Computed values

## Cs2ZrF6 (#164)
GGA-PBEsol results
remark: doubtful
computed band gap: 7.06 eV

## ZnGeN2 (#33), in the unit cell of ZnSiN2
PBE0@PBE results
computed band gap: 4.36 eV
experiment: unstrained ZnGeN2 (orthorhombic, Pna21): band gap 3.3 eV

## ZrSi (#65), in the unit cell of TiSi
r²SCAN results
computed band gap: 0.00 eV
experiment: unstrained ZrSi (B27, Pnma): band gap 0 eV (metallic, no gap)

## Pb2HfNbO6 (#107), in the unit cell of Pb2HfTiO6
AM05 results
computed band gap: 0.00 eV

## antifluorite Rb2Te (Fm-3m)
GW (G₀W₀@PBE) results
computed band gap: 3.42 eV
experiment: Rb2Te (phase not stated): band gap 3.3 eV

## GeSi3O8 (Pmmm), -1.5% uniaxial strain along [001], other dimensions held
SCAN results
computed band gap: 4.87 eV

## SnSSe (#160), +0.8% uniaxial deformation along [1-100]
GGA-PBE results
computed band gap: 0.55 eV
experiment: SnSSe (alloy, P-3m1): band gap 1.59 eV (nanostructure, diffuse reflectance)

## Na3As-type Na3Sb, -1.2% (11-20) biaxial strain
HSE06@PBE results
computed band gap: 1.10 eV
experiment: Na3Sb (hexagonal, P63/mmc): band gap 1.1 eV (n-type photocathode)

## Ga3N2P (P3m1), +1.2% biaxial strain in the (0001) plane
r²SCAN results
computed band gap: 0.00 eV

## HfMo2C2Si (#156), in the unit cell of HfTa2C2Si
LDA+SOC results
computed band gap: 0.00 eV

## h-WO3 (#191), -3% (10-10) biaxial strain, out-of-plane dimension fixed
GGA-PBEsol results
computed band gap: 0.68 eV
experiment: WO3 (P6/mmm): band gap 2.81 eV (nanostructure, UV-vis diffuse reflectance)

## Hf3N2O3 (Cmcm), -2.25% uniaxial strain along [100]
r²SCAN results
computed band gap: 3.79 eV